First-principles data

rigid-ion Morse (force field) predicts that K2NiF4-type Sr2TiO4 (-2% biaxial strain in the (001) plane) has a volume of 13.5 Å³/atom. Experimentally, unstrained Sr2TiO4 (I4/mmm) has a volume of 13.58 Å³/atom (diffraction).
AM05 gives Mo1 Ta1 Ti1 in P3m1 a volume of 16.2 Å³/atom.
PBEsol gives Al1 B1 N4 Sc2 in R3m a volume of 9.0 Å³/atom.
PBEsol gives Li4 N1 P3 Zn4 in P-43m a volume of 13.9 Å³/atom.
GFN1-xTB (tight binding) gives Sn2GeSi in P-4m2 (+2% uniaxial strain along [001]) a volume of 28.1 Å³/atom.
PET-OMAD-S (machine-learned potential) predicts that B1 KBr has a volume of 35.1 Å³/atom. In the lab, it shows a volume of 35.94 Å³/atom (diffraction).
PET-OMat-S+D3(BJ) (machine-learned potential) gives Cd1 Te1 (-3% uniaxial strain along [111]) a volume of 34.3 Å³/atom. When unstrained Cd1 Te1 (F-43m) is measured, the volume is 34.01 Å³/atom (diffraction).
r2SCAN predicts that As1 Ga1 (at 2 GPa) has a volume of 22.3 Å³/atom. Experimentally, As1 Ga1 (F-43m) at ambient pressure has a volume of 22.59 Å³/atom (diffraction).